Task: estimate the r2SCAN+rVV10 result for fluorite-type copper dialuminide.
Answer: formation energy -0.2 eV/atom
In the lab, CuAl2 (I4/mcm) shows a formation enthalpy of -9.75 kcal/mol (298 K).

Task: estimate the r²SCAN result for ZnTiN2 in Pna21.
Answer: calculated least direct gap 3.06 eV

Q: What does r²SCAN give for the (010) surface of PdPt4S5 in Cccm?
A: The surface energy is 1.0 J/m2.

Q: What does r2SCAN+U give for monoclinic NiHfSi2O7 in C2, #5?
A: The magnetic moment is 0.0 μB/atom.

Task: estimate the r2SCAN+rVV10 result for hexagonal K2HfReO6 in P-6m2, #187.
Answer: magnetic moment 0.0 μB/atom

Q: What does r2SCAN+U give for GaVO3 in P-1?
A: The volume is 11 Å³/atom.

Q: What does r²SCAN give for hexagonal LaIr2Au3 in P6/mmm, #191?
A: The formation energy is -0.2 eV/atom.

Q: What does the study of doping limits (r2SCAN, against HSE06's band edges) give for orthorhombic lanthanum gallate in Pnma, #62?
A: The p-type doping limit above the valence-band top is 1.16 eV and the n-type doping limit below the conduction-band bottom is 1.12 eV.

Task: estimate the r²SCAN result for ScNbO4 in P21212.
Answer: bulk modulus 189 GPa

Q: What does HSE06 give for tetragonal Al2SbAs in I-42d, #122?
A: The formation energy is -0.4 eV/atom.

Q: What does r²SCAN give for monoclinic VO(PO4) (vanadyl phosphate) in C2, #5?
A: The calculated least direct gap is 2.28 eV.

Q: What does isotropic Eliashberg theory in r2SCAN give for Na4F in R-3m?
A: The superconducting temperature by isotropic Eliashberg theory in r2SCAN is 0.0 K.

Q: What does r²SCAN give for trigonal Hf2CI2 in P-3m1, #164?
A: The shear modulus is 27 GPa and the Young's modulus is 65 GPa.

Q: What does r²SCAN give for rhombohedral V3Be7Si2 in R3m, #160?
A: The density is 3.81 g/cm³, the energy above competing phases is 89 meV/atom, the cohesive energy is 4.42 eV/atom and the states at Fermi level is 0.33 per eV per atom.

Q: What does r2SCAN+U give for triclinic CoCr3RhO12 in P-1, #2?
A: The formation energy is -1.4 eV/atom.

Q: What does r²SCAN give for tetragonal HfTi2O6 in P42/mnm, #136?
A: The magnetic moment is 0.0 μB/atom.

Q: What does r²SCAN give for trigonal Ba2RuC18H18Cl6 in P-3, #147?
A: The electronic permittivity by r2SCAN is 3.27.

Task: estimate the r2SCAN+rVV10 result for hexagonal KSnSb (10-12) in P63mc, #186 (remark: may be polar).
Answer: surface energy 0.6 J/m2

Task: estimate the r2SCAN+rVV10 result for orthorhombic VReS4 in Pbcm, #57.
Answer: formation energy -0.9 eV/atom

Task: estimate the r²SCAN result for trigonal CaMg2P2 in P-3m1, #164.
Answer: bulk modulus 61 GPa

Q: What does r²SCAN give for LiNbN2 in I-42d?
A: The volume is 13 Å³/atom.

Q: What does r²SCAN give for cubic Sb12SiO20 (211) in I23, #197?
A: The surface energy is 0.3 J/m2.

Task: estimate the r²SCAN result for orthorhombic LiAl3Si6 in Cmmm, #65.
Answer: depth of absorption at 30.4 nm by TDDFT 305.8 nm, depth of absorption at 58.4 nm by TDDFT 115.8 nm, reflectance at 30.4 nm by TDDFT 0.15 % and reflectance at 58.4 nm by TDDFT 4.6 %

Task: estimate the r2SCAN+rVV10 result for tetragonal GaSbS4 (114) in I-4, #82 (remark: may be polar).
Answer: surface energy 0.5 J/m2

Task: estimate the r2SCAN with the coupling to phonons result for Y3C2Cl2 in R-3m (spin-orbit: if heavy).
Answer: Sommerfeld coefficient γ in r2SCAN, with any correction for spin-orbit coupling 7.01 mJ/(mol K²)

Q: What does HSE06 give for rhombohedral Al9O3N7 in R3m, #160?
A: The calculated band gap is 2.8 eV.

Q: What does the Bethe-Salpeter equation (on r2SCAN's bands) give for LaCdGaTiO6 in Pc?
A: The binding energy of the lowest singlet exciton by the Bethe-Salpeter equation is 0.831 eV, the height of the first bright exciton above the lowest singlet is 63 meV, the separation of the lowest singlet from the first that isn't dark is 32 meV, the total oscillator strength of the first bright exciton is 0.14 per nm³, the best-polarised oscillator strength of the first bright exciton is 0.4 per nm³ and the height of the lowest singlet exciton above the lowest triplet is 154.2 meV.

Q: What does HSE06 give for spinel magnesium thioaluminate?
A: The calculated band gap is 3.5 eV.
Experimentally, MgAl2S4 (Pnma) has a band gap of 4.14 eV (single crystal, 300 K, optical energy gap).

Task: estimate the r²SCAN result for monoclinic Sr2LaNb4SbO8 in P21/m, #11.
Answer: density 6.23 g/cm³, energy above competing phases 55 meV/atom and cohesive energy 6.34 eV/atom

Task: estimate the r2SCAN+rVV10 result for monoclinic ZnGaSnAs3 in Cm, #8.
Answer: magnetic moment 0.0 μB/atom

Q: What does r²SCAN give for orthorhombic Al5Si3 in Imma, #74?
A: The calculated band gap is 0.0 eV.

Q: What does HSE06 give for tetragonal InGa6N7 in I-4m2, #119?
A: The calculated least direct gap is 2.33 eV, the density is 6.29 g/cm³ and the energy above competing phases is 44 meV/atom.